First-principles data

At the MACE-MPA-0 (machine-learned potential) level, Pt2NBr (space group P-4m2) (remark: doubtful: it relaxed to a cell whose proportions differ from the given one's by over 8%) shows a shear modulus (Hill average) of 15.13 GPa, a Young's modulus (Hill average) of 42.65 GPa, an elastic constant C11 of 104.9 GPa, an elastic constant C12 of 35.70 GPa, an elastic constant C13 of 89.92 GPa and an elastic constant C33 of 185.8 GPa. At the BLYP level, Nb2CuAl (space group Pmmm) (+0.5% (001) biaxial strain) (remark: doubtful) shows a mean Fermi velocity of 3.407 10⁵ m/s. At the GGA-PBE level, YPb2TaO6 (space group P4/mmm) shows a density of 8.629 g/cm³, a mean distance to the nearest neighbour of 2.205 Å, a lattice constant a of 4.219 Å, a lattice constant c of 8.434 Å and a mean distance from the Y site to its 6 nearest neighbours of 2.164 Å. According to GW (G₀W₀@PBE), KMgSb (space group P4/nmm) (on the lattice of KMgBi) has a calculated smallest direct gap of 1.750 eV. According to HSEsol, a two-dimensional structure of ScSbSe2Te (ε_biax = +1% in plane) has a calculated smallest direct gap of 1.701 eV. According to PBE+D3(BJ), VSnSe4 (space group P-3m1) (+1% uniaxial strain along [11-20]) has a lattice constant a of 3.647 Å, a lattice constant c of 23.29 Å, a density of 5.970 g/cm³, a mean distance to the nearest neighbour of 2.607 Å, a shortest distance from V to its first shell of neighbours of 2.532 Å and a longest distance from V to its first shell of neighbours of 2.554 Å. At the GGA-PBEsol level, MgNd (space group P4/mmm) (+2% (001) biaxial strain) shows a volume of 29.2 Å³/atom. Measurements on unstrained MgNd (Pm-3m) find a volume of 29.23 Å³/atom (diffraction). According to LDA, β-ferric orthophosphate (remark: not the ground state) has a largest spin moment on one atom of 3.848 μB. Measurements on FePO4 (Pnma) find an ordered moment of 4.15 μB (for Fe, at 2 K, by neutron diffraction, on a powder). At the GGA-PBEsol level, titanium(IV) oxide (space group P3121) shows a density of 2.250 g/cm³, a mean distance to the nearest neighbour of 1.807 Å, a lattice constant a of 5.707 Å, a lattice constant c of 6.268 Å and a mean distance from the Ti site to its 4 nearest neighbours of 1.807 Å. When TiO2 (phase not stated) is measured, the density is 4.25 g/cm³ (theoretical density). According to LAK, Cs2RbAsBr6 (space group Fm-3m) (+1.5% biaxial strain in the (001) plane) has a hole mass (harmonic mean over directions) of 1.239 m_e. At the r²SCAN level, CsLuSn2O6 (space group Amm2) (at 1.5 GPa) shows a volume of 13.7 Å³/atom. At the GGA-PBE level, ruthenium(IV) sulfide (space group Pnnm) (remark: doubtful: it includes the strain energy of another functional's geometry) shows an energy relative to the pyrite structure of 28.09 meV/atom. At the r²SCAN level, Li5AgO2S (space group P4/mmm) (remark: doubtful: it includes the strain energy of another functional's geometry) shows a formation energy of -1.54 eV/atom. According to GGA-PBE, Sn3HfO8 (space group P2) has a calculated band gap of 2.35 eV. According to rSCAN, Ta4Nb2N3 (space group Cm) (+1% (001) biaxial strain) has a density of states within about 0.2 eV of the Fermi level of 0.349 states/eV per atom. According to GGA-PBEsol, AuAg7InGa (space group Pm) (lattice parameters set to AuAg7InSn values) has a mean distance to the nearest neighbour of 2.866 Å and a mean distance from the Ga site to its 12 nearest neighbours of 2.958 Å.